r²SCAN run on NaBaAlH6 [F-43m] (remark: the crystal is unstable) finished: H2 release energy = 0.41 eV per molecule
r²SCAN+rVV10 run on KInTe2 [I4/mcm], (110) surface (remark: may be polar) finished: specific surface energy = 0.76 J/m²
r²SCAN+rVV10 run on monoclinic Ba4Ga2O7 [P21/c, No. 14] finished: atomic volume = 17.1 Å3/atom; vs expt.: volume = 17.47 Å³/atom (diffraction)
HSE06 run on half-Heusler titanium nickel tin finished: calculated lowest direct bandgap = 1.59 eV
r²SCAN run on thortveitite-type zinc pyrovanadate(021) finished: specific surface energy = 0.55 J/m²
the RPA on formation and cohesion (on r²SCAN's orbitals) run on cubic La3PdIn [Pm-3m, No. 221] (remark: from fcc In) finished: random-phase-approximation (RPA) formation energy = -0.15 eV atom⁻¹
the RPA on formation and cohesion (on r²SCAN's orbitals) run on tetragonal CuAu2VTe4 [P-42m, No. 111] finished: random-phase-approximation (RPA) formation energy = -0.176 eV atom⁻¹
r²SCAN+rVV10 run on tetragonal Hg2GeSe4 [I-4, No. 82] finished: incompressibility = 39 GPa
r²SCAN+rVV10 run on triclinic Na2LiP3O9·4H2O(010) [P-1, No. 2] finished: specific surface energy = 0.28 J/m²
r²SCAN run on monoclinic lithium monoarsenide [P21/c, No. 14] finished: formation energy per atom = -0.57 eV atom⁻¹
r²SCAN run on orthorhombic barium metavanadate(001) [C222, No. 21] finished: specific surface energy = 0.56 J/m²
PBEsol+DMFT at 600 K with a fixed double counting run on hexagonal YCo3GeB [P6/mmm, No. 191] finished: smaller of the magnetic-ion shares of the valence and conduction band edge states in DMFT, taken as 0 when no gap exists or a wide band sets it = 0.00 %
r²SCAN+rVV10 run on monoclinic AgInI4 [P2/c, No. 13] finished: mass density = 5.69 g/cm³, formation energy with respect to competing phases = 46 meV/atom, cohesion energy = 2.39 eV atom⁻¹
AMSET (on r²SCAN's bands) run on rhombohedral AlGeTe [R-3m, No. 166] finished: μ_e in the photovoltaic cell = 3343.4 cm² V⁻¹ s⁻¹, μ_p in the cell = 383.4 cm² V⁻¹ s⁻¹
r²SCAN run on PrMg2Ni [Cmcm] (remark: 4f moments left out) finished: magnetization M = 0.00 μB per atom
r²SCAN run on orthorhombic AgCrTiS4 [I212121, No. 24] finished: maximum local magnetic moment = 2.76 Bohr magnetons, volume magnetization μ_0M = 0.00 T, energy advantage of parallel spin alignment over the best alternative arrangement = -6 meV per magnetic atom
r²SCAN+rVV10 run on trigonal AlGeTe3 [P-31m, No. 162] finished: magnetization M = 0.00 μB per atom
r²SCAN run on monoclinic Fe8Co2Cu [C2/m, No. 12] finished: maximum local magnetic moment = 2.89 Bohr magnetons, volume magnetization μ_0M = 2.31 T, Fermi-level spin polarization magnitude = 49 %, energy advantage of parallel spin alignment over the best alternative arrangement = 88 meV per magnetic atom
r²SCAN run on rhombohedral TbSc2(10-14) [R-3m, No. 166] finished: specific surface energy = 1.12 J/m²
HSE06 run on orthorhombic perovskite calcium zirconate finished: calculated E_g = 5.68 eV
r²SCAN+rVV10 run on cubic perovskite cesium strontium chloride finished: formation energy per atom = -2.68 eV atom⁻¹
r²SCAN+rVV10 run on triclinic CsHS2O7 [P-1, No. 2] finished: shear modulus = 8 GPa, Young's modulus E = 20 GPa
derived from r²SCAN and from the RPA on formation and cohesion (on r²SCAN's orbitals) run on hexagonal Zr2GaN [P63/mmc, No. 194] finished: discrepancy in energy of formation between the random-phase approximation and the exchange-correlation functional = 0.049 eV atom⁻¹
r²SCAN+rVV10 run on monoclinic Pb4TiO6 [Cc, No. 9] finished: shear modulus = 16 GPa, Young's modulus E = 43 GPa
AFQMC on cohesion (with the RPA's size correction) run on tetragonal CuGaSnS4 [I-4, No. 82] finished: E_coh (AFQMC) = 3.78 eV atom⁻¹, correlation share of E_coh = 46 %
r²SCAN run on monoclinic Ti3W [P21/m, No. 11] finished: formation energy per atom = 0.04 eV atom⁻¹
r²SCAN run on FePd15Sn4 [P4/mmm] finished: mass density = 11.25 g/cm³, formation energy with respect to competing phases = 11 meV/atom, cohesion energy = 4.38 eV atom⁻¹, DOS(E_F) = 0.39 per eV per atom
PBEsol run on orthorhombic Fe3Al2Ge4 [Cmcm, No. 63] finished: incompressibility = 163 GPa
r²SCAN run on cubic Mg16ZnAl12 [I-43m, No. 217], NM calculation finished: mass density = 2.28 g/cm³, cohesion energy = 2.48 eV atom⁻¹, DOS(E_F) = 0.289 per eV per atom
r²SCAN run on orthorhombic Mg3NbRh4 [Pmmm, No. 47] finished: shear modulus = 70 GPa, Young's modulus E = 181 GPa
r²SCAN run on trigonal palladium metaarsenate [P-31m, No. 162] finished: shear modulus = 86 GPa, Young's modulus E = 220 GPa
r²SCAN run on tetragonal ZrWN2(210) [P4/mmm, No. 123] (remark: perhaps lowered by a distortion) finished: specific surface energy = 0.89 J/m²